DFT results

1. K2Ti2O5 in C2/m, #12: HSE06 calculated lowest direct bandgap 5.019 eV, median of the optical transition energies 9.268 eV
2. MgTa2O6 in P4_2/mnm, #136, (001) in-plane biaxial strain of -1.5%: r2SCAN hole effective mass (harmonic mean over directions) 1.831 mₑ, E(ε) − E(0) 5.856 meV atom⁻¹, half-trace of the in-plane stress tensor (compression negative) -5.574 GPa
3. SrNiO2 in P4/mmm: PET-OMat-S (machine-learned potential) elastic modulus C44 41.46 GPa, polycrystalline Poisson's ratio ν (Hill average) 0.240, polycrystalline longitudinal elastic wave velocity vl 5.676 km/s, vt (polycrystal) 3.320 km/s, elastic Debye temperature θD 459.6 K
4. PdAu2CuIn2 in P3m1, #156: OFR2 (remark: doubtful: it includes the strain energy of another functional's geometry) ΔEf -0.19 eV/atom
5. Au3In in Pmmn, #59: BEEF-vdW calculated energy band gap 0.00 eV
6. In5GaAlSb7 in R3m, #160: HSE06 calculated energy band gap 0.00 eV
7. Sn2ZrS4Te2 in P-3m1, #164: r2SCAN+rVV10 volume 26.0 Å³/atom
8. BaV3O8 in P2_1/m, #11: r2SCAN largest local spin magnetic moment μ_spin 0.866 Bohr magnetons
9. Mg2Zn5Se2Te5 in R3m, #160, at the lattice parameters of Mg2Cd5Se2Te5: PBEsol electron effective mass m* 0.07 mₑ
10. LaZrNi2Ge2 in P-3m1: RPA@r2SCAN ΔEf -0.78 eV/atom
11. Zr3TaSn2 in P-3m1, #164: PBEsol (remark: without LO-TO splitting) highest phonon wavenumber at q = 0 (without LO–TO splitting) 223 cm⁻¹
12. In5Al3As5Sb3 in R3m: rMS-RPBEl (remark: doubtful: it includes the strain energy of another functional's geometry) ΔEf -0.21 eV/atom
13. orthorhombic Ti3Sn, (001) in-plane biaxial strain of -4.5%: OFR2 near-Fermi-level density of states (DOS, window half-width ≈ 0.2 eV) 0.908 states/eV per atom, E(ε) − E(0) 65.37 meV atom⁻¹, half-trace of the in-plane stress tensor (compression negative) -14.17 GPa
14. MoMnIrGe in F-43m, #216: OFR2 (remark: doubtful) volume 13.7 Å³/atom
15. C2H3P in Cmc2_1, #36, at a pressure of 3 GPa: vdW-DF3-opt2 volume 10.3 Å³/atom
16. zincblende SiSn, (111) in-plane biaxial strain of -0.75%: GLLB-SC hole effective mass (harmonic mean over directions) 0.125 mₑ
17. Gd2S3-type Y2O3: PET-OMat-S (machine-learned potential) volume 13.0 Å³/atom [experimental value: Y2O3 (Ia-3): volume 14.81 Å³/atom (diffraction)]
18. BaAgGa2 in Cmcm, #63: PBEsol ΔEf -0.36 eV/atom
19. Ag3TlZrS4 in P-43m, +1% biaxial strain in the (001) plane: r2SCAN (remark: doubtful) electron effective mass m* 0.67 mₑ
20. LaLiCdAs2 in P3m1, #156, +1.5% biaxial strain in (0001), no Poisson relaxation: mTASK calculated lowest direct bandgap 1.830 eV
21. In4AlP3SbAs in Cc, P1 order with 100% unlike pairs: HSE06 crystal density 4.829 g cm⁻³, nearest-neighbor distance averaged over all atoms 2.531 angstrom, a-axis length 7.318 angstrom, b-axis lattice constant 21.16 angstrom, c lattice constant 7.318 angstrom, angle β between the conventional lattice vectors a and c 109.7 deg
22. CaAl2Te4 in I422, +2% biaxial strain in the (110) plane: PET-OMAD-S (machine-learned potential) volume 31.1 Å³/atom
23. Au4Ag3 in Immm: EAM (force field) softest optical mode frequency at q = 0 (negative if unstable) 34.31 cm⁻¹
24. Bi5GeS5 in C2/m, #12: PBEsol volume 26.2 Å³/atom
25. SnPtO4 in Cmmm, #65: HSE06 ΔEf -1.08 eV/atom
26. Mg2LiAlSe4 in I-42m: EV93 direction-averaged optical dielectric constant 4.401, static refractive index n(0) averaged over directions 2.098, refractive index difference ne − no 0.021
27. Mg2Sc2Ti in I4/mmm, #139, +2.25% shear deformation between [001] and [110]: TPSS near-Fermi-level density of states (DOS, window half-width ≈ 0.2 eV) 0.836 states/eV per atom
28. ZrSSe in Pmn2_1, #31: PET-MAD-S 1.6+D3(BJ) (machine-learned potential) volume 24.5 Å³/atom
29. In3Ga4P4As3 in R3m, -3% biaxial strain in the (0001) plane: HSE06 volume 22.8 Å³/atom
30. Cs6AgAuSe2 in P-6m2, #187: HSE06 calculated energy band gap 2.17 eV
31. C3H10Cl2N2O4 in P-1: LDA (remark: doubtful: it includes the strain energy of another functional's geometry) ΔEf -0.38 eV/atom
32. Ta3MoC4 in R-3m: BEEF-vdW ΔEf -0.44 eV/atom